## epsilon-FeSi (P213)
rVV10 results
total magnetic moment per atom: 0.00 μB per atom
observed: FeSi (phase not stated): saturation moment per atom = 0.1 μB (5 K, disordered alloy, per Fe atom, magnetisation measurements)

## Sb5O7I (P21/c)
revPBE+D3 results
formation energy: -1.15 eV atom⁻¹

## chalcopyrite CuAlTe₂
r2SCAN, corrected for spin-orbit coupling results
theoretical energy band gap: 1.51 eV
observed: band gap = 2.06 eV

## chalcopyrite CuInS₂
DFT (PBE) results
mean atomic volume: 21.8 Å^3/atom
observed: volume = 21.22 Å³/atom (diffraction)

## Co2SiO4 (Pnma)
r2SCAN+rVV10 results
longitudinal acoustic velocity (vL): 7.08 km/s
shear-wave speed: 3.64 km/s
Debye temperature: 554 K
observed: longitudinal speed of sound = 7.004 km/s (olivine, single crystal, 298 K, Hill average of single-crystal constants, resonance), transverse speed of sound = 3.63 km/s (olivine, 298 K, Hill average from measured single-crystal elastic constants, resonance), Debye temperature = 548 K (single crystal, from elastic constants, mean sound speed from measured single-crystal elastic constants)

## CaZn₂ (Imma, orthorhombic)
revTPSS results
cell length a: 4.509 Å
lattice constant b: 7.258 Å
c lattice constant: 7.411 Å
observed: a = 4.591, b = 7.337, c = 7.667 Å (on the paper's own axes)

## CuSO₄·5H₂O (P1̄, triclinic)
SCAN results
Cu spin moment: 0.78 μ_B

## CdSiP2 (I-42d), on the r2SCAN structure
G0W0 and the Wannier-Mott model, for the lowest exciton, which may be dark or indirect results
remark: with the binding by the Wannier–Mott model
theoretical optical bandgap: 2.10 eV
observed: band gap = 2.1 eV (chalcopyrite, 77 K, pseudodirect)

## gamma-Ni₂SiO₄
rVV10 results
formation energy: -1.69 eV atom⁻¹
observed: formation enthalpy = -1390 kJ/mol (powder, 298.15 K)

## Ti₂Ag (I4/mmm, tetragonal)
MS2 results
formation energy: -0.08 eV atom⁻¹
observed: formation enthalpy = -6.901 kJ/mol (powder, direct synthesis calorimetry)

## CaB₆ (Pm3̄m, cubic)
revPBE+D3 results
cell length a: 4.109 Å
observed: a = 4.144 Å (CaB6 type)

## EuB₆ (Pm3̄m, cubic)
optB88-vdW results
incompressibility: 155 GPa
observed: bulk modulus = 139 GPa (powder, 295 K, synchrotron X-ray diffraction to 30 GPa in neon)